Compound	Symmetry	Functional	Volume [Å³ per atom]	experimental value
B2 LiPd	-	PET-OMAD-S (machine-learned potential)	12.7	volume 13.19 Å³/atom (diffraction)
magnesium cadmium zinc sulfide Mg₂CdZnS₄	I4̄2m	PBEsol+D3(BJ)+U	21.4	-
La-Sc compound La₄Sc	R3̄m	PBEsol	31.6	-
PdGa	Pm-3m	MACE-MPA-0 (machine-learned potential)	15.0	PdGa (P213): volume 14.68 Å³/atom (295 K, diffraction)